| formula | symmetry | system | functional | remark | formation energy per atom [eV per atom] | experiment |
|---|---|---|---|---|---|---|
| Y4PtCu3 | Pmm2 | - | r²SCAN+rVV10 | - | -0.54 | - |
| ZrInSn2 | P4/mmm | - | DFT-PBEsol | - | -0.31 | - |
| CaNi2Cu4 | I4/mmm | - | N12 | doubtful: it includes the strain energy of another functional's geometry | -0.03 | - |
| RbIn3 | I-4m2 | - | DFT-PBEsol | - | -0.12 | - |
| CaY2As2 | P4/mbm | - | DFT-HSE06 | doubtful: it includes the strain energy of another functional's geometry | -1.33 | - |
| CaAg2Zn2 | I4/mmm | - | DFT-PBEsol | - | -0.18 | - |
| MnTe4 | P4/mcc | - | DFT (LDA) | not the ground state | 0.12 | - |
| BaMgAsH | P4/nmm | - | DFT-r2SCAN | - | -1.00 | - |
| Mg6Ir2Ag | P-3m1 | - | MACE-MPA-0 (machine-learned potential) | - | -0.28 | - |
| Ni5Al3 | Pbam | - | DFT-HSE06 | doubtful: it includes the strain energy of another functional's geometry | -0.59 | - |
| Mg2VBr6 | C2/m | sheet, 1 layer | r²SCAN+D3(BJ) | - | -1.70 | - |
| CsLiCdO2 | P-1 | - | DFT-PBEsol | doubtful: it relaxed to a cell whose proportions differ from the given one's by over 8% | -1.36 | - |
| W2Mo3S5Se5 | Cm | atomically thin sheet, thickness 1 layer | r²SCAN+rVV10 | - | -0.80 | - |
| Gadox (Gd2O2S) | - | - | DFT-PBEsol | - | -3.23 | formation enthalpy = -1744 kJ/mol, or -3.615 eV/atom (powder, average of compiled experimental values) |
| La4PtNi3 | Pmm2 | - | DFT-r2SCAN | - | -0.51 | - |
| Sr2Ag6In | P-3m1 | - | TM | doubtful: it includes the strain energy of another functional's geometry | -0.14 | - |
| MgYGe | I4/mmm | - | DFT-r2SCAN | - | -0.77 | - |
| Mg2ScSn3 | Cmmm | - | BEEF-vdW | - | -0.26 | - |
| cesium nonachlorodibismuthate (Cs3Bi2Cl9) | P321 | - | MS0 | doubtful: it includes the strain energy of another functional's geometry | -1.58 | - |
| diyttrium carbide (Y2C) | P-3m1 | - | DFT-r2SCAN | - | -0.44 | - |
| Ni4ZnAl | C2/m | - | DFT (LDA) | doubtful: it includes the strain energy of another functional's geometry | -0.32 | - |
| FeNi2W | P4/mmm | - | DFT-PBEsol | - | -0.06 | - |
| Ta4N5 | I4/m | - | DFT-PBEsol | - | -1.29 | - |
| Y3ScSi6Ge6 | Cm | - | DFT-PBEsol | - | -0.47 | - |